Calculated properties

According to HSE06@PBE, the cesium lanthanum niobium oxide CsLaNb2O7 in P4/mmm (+2% uniaxial strain parallel to [100]) has a calculated bandgap of 3.45 eV. According to LDA, W3MoTe8 in Pm (at 4 GPa) has an average DOS within approximately ±0.4 eV of the Fermi level of 0.320 states/eV per atom. According to PBE, corundum-type gallia (-1.5% (11-20) biaxial strain) has an effective mass of electrons of 0.22 m_0. In experiments on Ga2O3 (alpha (corundum, rhombohedral), R-3c), the electron mass is 0.297 m_e (film, in the basal plane, infrared ellipsometry). According to PBEsol, Nd2Li3Ag intermetallic in R-3m (+3% axial strain along [0001] at fixed cross-section) has a longitudinal stress in uniaxial tension (+) or compression (−) of 1.457 GPa. According to HSE06, Sn3SSe5 in P3m1 (constrained to the Pt3SSe5 lattice) has a calculated bandgap of 0.00 eV. As measured, unstrained Sn3SSe5 (alloy, P-3m1) has an optical gap of 1.41 eV (300 K, piezoreflectance). According to PBE, the potassium iron chloride K3Fe2Cl7 in I4/mmm (remark: doubtful) has an average DOS within approximately ±0.4 eV of the Fermi level of 0.548 states/eV per atom and an electron spin polarization in an energy window around EF of -99.39 %. According to PET-OMat-S (machine-learned potential), the platinum palladium silicide PtPdSi in P4/nmm has a V/N of 15.7 Å³/atom. At the MS2 level, BaSrTi2O6 in Pm (+0.75% uniaxial strain along [010]) (remark: doubtful: the cells may differ in a second way, such as a distortion that only some of them made, so their differences needn't come from the stated change) shows a calculated bandgap of 2.19 eV. When Ba0.5Sr0.5TiO3 (alloy, Pm-3m) is measured, the optical gap is 3.2 eV (film, spin-coated at 8000 rpm on Si, annealed at 850 C, Tauc plot from reflectance). At the HSE06 level, the silver copper iodide AgCu2I3 in I-4m2 shows a calculated bandgap of 2.53 eV. According to PBE0@PBE, RbAuSe in Cmcm has a calculated Eg (direct) of 3.513 eV. At the WC level, RbKGeF6 in P3m1 (remark: doubtful: it includes the strain energy of another functional's geometry) shows a ΔEf of -2.75 eV/atom. At the EAM (force field) level, Fe2PtNi intermetallic in I4/mmm shows a V/N of 11.8 Å³/atom. At the LDA level, zircon-type scandium orthophosphate (-0.5% (001) biaxial strain) shows a V/N of 10.0 Å³/atom. As measured, unstrained ScPO4 (I41/amd) has a volume of 10.50 Å³/atom (diffraction). At the LDA level, InHgB2C2 in P-3m1 (remark: doubtful: it includes the strain energy of another functional's geometry) shows a ΔEf of 0.47 eV/atom. At the PBE+D3(BJ) level, Si4C3Ge in P-43m (remark: doubtful) shows an average DOS within approximately ±0.2 eV of the Fermi level of 0.107 states/eV per atom. At the MACE-MPA-0 (machine-learned potential) level, the magnesium cadmium zinc oxide MgCdZnO3 in P3m1 shows a C44 of 53.62 GPa, a Hill-averaged Poisson ratio of 0.323, a polycrystalline longitudinal elastic wave velocity vl of 5.987 km s⁻¹, a speed of sound (shear waves, polycrystal) of 3.060 km s⁻¹ and a ΘD (elastic) of 457.7 K. At the PBE level, the strontium lanthanum iron oxide Sr2LaFeO6 in R-3 shows a V/N of 14.3 Å³/atom. According to r2SCAN, C14 Laves phase ThMn2 (+1.5% shear deformation between [0001] and [1-100]) has an average distance from each atom to its closest neighbor of 2.882 Å, a distance from manganese to the closest atom in its first coordination shell of 2.685 Å and a maximum first-shell Mn–neighbour separation r_max of 3.309 Å. According to vdW-DF, GaAl2P2As in Imm2 has a ΔEf of -0.64 eV/atom. At the r2SCAN level, the zirconium titanium tantalum silicide ZrTiTa2Si2 in Amm2 (external pressure of 6 GPa) shows a maximum first-shell Si–neighbour separation r_max of 2.928 Å and a relative volume variation of -3.666 %. At the PBE level, Zn3P2 in Ia-3 shows a V/N of 18.8 Å³/atom. In experiments on Zn3P2 (P42/nmc), the volume is 18.59 Å³/atom (diffraction). According to MACE-MPA-0+D3(BJ) (machine-learned potential), the lanthanum indium telluride LaInTe3 in P3m1 has a bulk modulus of 33 GPa. At the PBE+D3(BJ) level, the rubidium lanthanum sulfide RbLaS2 in R-3m (+0.8% uniaxial strain parallel to [0001]) shows a V/N of 30.3 Å³/atom. Experiment gives unstrained RbLaS2 (R-3m) a volume of 30.54 Å³/atom (293 K, diffraction). According to GFN1-xTB (tight binding), a 2D sheet of ordered WS0.5Se1.5 (uniaxially strained in-plane by +1.6%, normal to a shortest lattice vector, remaining dimensions unchanged) has an effective mass of electrons of 0.44 m_0.